C2H5N4O3PZn (C2/c): calculated and measured properties

### Volume
| source | value | notes |
|---|---|---|
| experiment | 11.26 Å³/atom | 298 K, diffraction |
| r2SCAN+rVV10 | 10.56 Å³/atom | calculated |